Computed values

| crystal | space group | system | method | remark | result | measured |
|---|---|---|---|---|---|---|
| In2Ga2As3Sb | Cm | (010) surface, 6.3 Å film | DFT (PBEsol) | - | surface energy 0.6 J/m2 | - |
| GeSi2C2Sn | P3m1 | - | SevenNet-l3i5 (machine-learned potential) | - | elastic constant C44 52.37 GPa | - |
| C49 TiSi2 | Cmcm | - | rVV10 | - | computed band gap 0.0 eV | band gap 0 eV (C49, metallic, no gap) |
| Al2GaPAs2 | Imm2, orthorhombic | - | HSE06@PBE | - | computed band gap 2.1 eV | - |
| 2H-SiC | P63mc | N substituting for C, under +1.5% of biaxial strain in the (0001) plane, 1 in 18 | SevenNet-l3i5 (machine-learned potential) | - | substitution energy -0.8 eV | - |
| TaSnSe4 | P2/m, monoclinic | atomically thin sheet, 1-layer | vdW-DF-C09 | - | cleavage energy 0.4 J/m2 | - |
| MoSSe | Imm2, orthorhombic | - | MACE-MPA-0+D3(BJ) (machine-learned potential) | - | volume 19 Å³/atom | - |
| HgZn4As3 | P4/mmm, tetragonal | Hg(i)^{0}, 32 atoms/cell | r²SCAN+rVV10 | - | density of states within about 0.4 eV of the Fermi level 0.236 states/eV per atom | - |
| In3PAs2 | C222_1, orthorhombic | - | SevenNet-0 (machine-learned potential) | - | elastic Debye temperature 214.1 K | - |
| CdCl2 | P-4m2 | sheet, 2 layers | PBE+D3 | doubtful: the cell may not be fully relaxed | computed band gap 3.4 eV | bulk CdCl2 (phase not stated): band gap 6.7 eV (35 K, approximate, onset of interband transition above exciton peak, reflectance) |
| Pb2ZrTiO6 (PZT 50/50) | Amm2, orthorhombic | (010)-oriented surface, 4.0 Å thin film | HSEsol | - | computed smallest direct gap 2.511 eV | - |
| Mo2S3Se | Cm, monoclinic | atomically thin sheet, 1-layer | HSE06@PBE | doubtful | ionization potential 6.1 eV | - |
| KCdSb | P4/nmm, tetragonal | S(Sb), site fraction 1/8 | PET-OMat-S (machine-learned potential) | - | substitution energy -0.6 eV | - |
| RuPdZnPb(110) surface | P4mm, tetragonal | 4.6 Å thin film | MACE-MPA-0 (machine-learned potential) | - | surface energy 0.6 J/m2 | - |
| TaMo3Se8 | - | Vac(Se)^{0} (site 4 of 4) in a sheet, 36-atom simulation cell, with respect to the elemental phases | r²SCAN+SOC | doubtful: it includes the strain energy of another functional's geometry | formation energy 2.9 eV | - |
| Hf4Zr6AlVN12 | C2, monoclinic | - | AM05 | doubtful: it includes the strain energy of another functional's geometry | energy of mixing from Hf2Zr3VN6 and Hf2Zr3AlN6 in the C2 structure 4.398 meV/atom | - |
| GaAlO3 | R-3 | (11-20) surface, 7.3 Å film | PW91 | - | ionization potential 7.1 eV | - |
| In3Ga2AlP6 | P3m1, trigonal | Si(Ga) (site 1 of 2), site fraction 1/6 | revPBE+D3(BJ) | doubtful: the moment doesn't fit the electron count, so bands are partly filled on this k-mesh | net spin moment of the cell 0.555 μB; largest spin moment on one atom 0.117 μB | - |
| Ni2MnFe(110) surface | P4/mmm, tetragonal | 5.6 Å thin film | DFT (PBE) | - | work function 4.4 eV | - |
| MoN | P63/mmc | (10-10) surface, 9.9 Å film | DFT (PBE) | - | mean distance to the nearest neighbour 2.128 Å; distance between the film's outermost nuclei 8.816 Å; shortest distance between two atoms 2.096 Å | - |
| Zr2Fe | I4/mcm | (101) surface, 10.4 Å film | DFT (PBE) | - | computed band gap 0.0 eV | bulk Zr2Fe (I4/mcm): band gap 0 eV (a metal, no gap) |
| ZrNb2 | Fmmm | (010) surface, 19.7 Å film | DFT (PBE) | - | work function 4.3 eV | - |
| Be2YN2Br | P-6m2, hexagonal | Vac(Y)^{0}, 24-atom simulation cell, with respect to the elemental phases | DFT (PBEsol) | doubtful: it includes the strain energy of another functional's geometry | formation energy 4.6 eV | - |
| ZnGeN2 (zinc germanium nitride) | P3m1, trigonal | (11-20)-oriented surface, 4.8 Å thin film | DFT (PBE) | - | ionization potential 5.6 eV | - |
| low cristobalite (silica) | - | (001)-oriented surface, 7.1 Å thin film | DFT (PBE) | - | electron affinity 4.6 eV | SiO2 (amorphous): electron affinity 0.9 eV (300 K, approximate) |
| CdO (cadmium oxide) | Fm-3m, cubic | (001)-oriented surface, 9.4 Å thin film | DFT-LDA | doubtful: it includes the strain energy of another functional's geometry | surface energy 0.9 J/m2 | CdO (Fm-3m): mean surface energy 0.5 J/m² (rough surface enthalpy from heat of dissolution of powder, heat of solution calorimetry) |
| Ga4AlP4N | Cm | - | DFT (PBE) | - | density 3.928 g/cm³; mean distance to the nearest neighbour 2.224 Å; lattice constant a 19.62 Å; lattice constant b 3.765 Å; lattice constant c 5.271 Å; β of the conventional cell 105.6 ° | - |
| TiMoN(100) surface | I-4m2, tetragonal | 8.5 Å thin film | DFT-LDA | - | density of states within about 0.2 eV of the Fermi level 0.757 states/eV per atom | - |
| Ga2AlN3 | Cm, monoclinic | Al(i)^{0}, 36 atoms/cell | DFT (PBEsol) | - | net spin moment of the cell 0.999 μB; largest spin moment on one atom 0.210 μB | - |
| GePbSi2C3Sn | Pm, monoclinic | - | DFT (r2SCAN) | - | volume 16 Å³/atom | - |
| Pd2GeSi | Pmc2_1, orthorhombic | - | DFT-LDA | doubtful: it includes the strain energy of another functional's geometry | formation energy -0.5 eV/atom | - |
| In4BAs2Sb3 | Cm, monoclinic | In(As)^{0} (site 2 of 2), 30-atom simulation cell, with respect to the elemental phases | DFT (PBE) | doubtful: it includes the strain energy of another functional's geometry | formation energy 2.1 eV | - |